1. CsTiCl3 (cesium titanium trichloride) in Pm-3m: PBEsol (remark: not the ground state) N(E) within ~0.4 eV of E_F 0.566 states/eV per atom, spin polarization ratio near the Fermi energy 95.28 %, maximum atom-resolved spin moment 1.360 μB
2. CrTaO4 (chromium tantalate) in Pmn21, (100) surface plane, 9.1 Å film: r2SCAN+rVV10 theoretical band-gap energy 1.00 eV; vs experiment: bulk CrTaO4 (alloy, P42/mnm): band gap 2.82 eV (UV-vis diffuse reflectance)
3. YAlO3 (yttrium orthoaluminate) in R-3c: PBE theoretical band-gap energy 5.09 eV
4. In2GaPAs2 in Imm2: MACE-MPA-0 (machine-learned potential) enthalpy of formation -0.27 eV/atom